DFT results

compound	space group	system	theory	result	lab value
rhombohedral Ru2Co2PdSi10	R3m, rhombohedral	-	r²SCAN	theoretical band gap 0.0 eV	-
hexagonal TiMoN2	P-6m2, hexagonal	+1.6% equibiaxial strain in (0001)	GGA-PBE	strain normal to the (0001) plane -0.575 %	-
rhombohedral Zn2STe	R3m, rhombohedral	uniaxial strain ε = +2.25% along [0001]	vdW-DF-cx	theoretical smallest direct gap 0.160 eV	-
tetragonal bismuth oxyselenide (Bi2O2Se)	I4/mmm, tetragonal	-	mBJ	theoretical smallest direct gap 2.011 eV	-
trigonal HgZnBiBr	P3m1, trigonal	-	DFT-LDA	volume 31 Å³ per atom	-
monoclinic ZrPtP2Br2	Pm, monoclinic	-	PBE+D3(BJ)	energy of formation -0.7 eV per atom	-
rutile GeO2	P42/mnm	+1% biaxial strain in the (001) plane	GW (G0W0 from PBE)	theoretical band gap 3.5 eV	unstrained GeO2 (rutile, P42/mnm): band gap = 4.6 eV
Pt4SeS7	-	ultrathin sheet	r²SCAN	hole mass (harmonic mean over directions) 0.744 m_e	-
rock-salt LaAs	Fm-3m	-	DFT-LDA	volume 28 Å³ per atom	volume = 29.09 Å³/atom (diffraction)
tetragonal Cd2HgSSe2	I-4m2, tetragonal	-	Stillinger-Weber (force field)	elastic constant C44 33.23 GPa; Poisson's ratio (Hill average) 0.276; longitudinal speed of sound in a polycrystal 3.855 km/s; transverse speed of sound in a polycrystal 2.145 km/s; elastic Debye temperature 237.5 K	-
monoclinic hafnium silicate (HfSiO4)	P2/c, monoclinic	pressure: 8 GPa	GGA-PBE	mean electron mass 1.49 electron masses	-
hexagonal ZrMoN2	P-6m2, hexagonal	-1.5% equibiaxial strain in (0001)	PET-MAD-S 1.6 (machine-learned potential)	energy relative to the unstrained cell 8.330 meV/atom; mean in-plane stress, positive in tension -8.112 GPa	-
NbSnS2Se2	P3m1	-	PBE+D3(BJ)	density 5.644 g/cm³; mean distance to the nearest neighbour 2.582 Å; lattice constant a 3.505 Å; lattice constant c 11.99 Å; mean distance from the Sn site to its 6 nearest neighbours 2.652 Å	-
rhombohedral Al2NP	R3m, rhombohedral	-2.4% equibiaxial strain in (0001)	GGA-PBEsol	volume 14 Å³ per atom	-
alpha-Sr2VO4	-	-	r²SCAN	density of states within about 0.4 eV of the Fermi level 0.267 states/eV per atom; spin polarisation near the Fermi level 95.87 %; largest spin moment on one atom 0.998 μB	-
trigonal Hf3V2S2Se8	P3m1, trigonal	uniaxial strain ε = +2.4% along [1-100]	PBE+D3(BJ)	volume 22 Å³ per atom	-